[r²SCAN+rVV10] K3Na3Tb2Cl12 (space group Ia-3d): volume = 30 Å³ per atom
[HSE06] cadmium thiogallate (space group I-42m): calculated band gap = 2.9 eV [observed: CdGa2S4 (I-4): band gap = 3.44 eV]
[our DFT code (PBEsol)] Ge: germanium with 3 O added, structure 6ac2f8: energy from the start = -4.47 eV
[HSE06] Li4SnSe4 (space group Pnma): calculated band gap = 2.6 eV
[VASP (PBEsol with hybrid band edges)] ZnTe grown at 1000 °C (anion share 0.3) with P at a doping level of 10^19.87 cm⁻³: log10 of the holes per cm³ = 19.81, acceptor level = 0.0447 eV, log10 of the compensating charge per cm³ = 18.94, supersaturation = 0.279 eV
[PBE] HfN on a 2.5 nm/0.5 nm HfO2/SiO2 gate dielectric (3 O-plane C, 2 contact-plane W): work of separation = 8.22 J/m²
[r²SCAN] (102)-oriented SrAgSF surface (space group P4/nmm): surface energy = 0.6 J/m²
[r²SCAN+rVV10] TaNbW2S8 (space group Pmm2), neutral vacancy on the S sublattice (VS): change of the net moment by a vacancy = 0.00 μB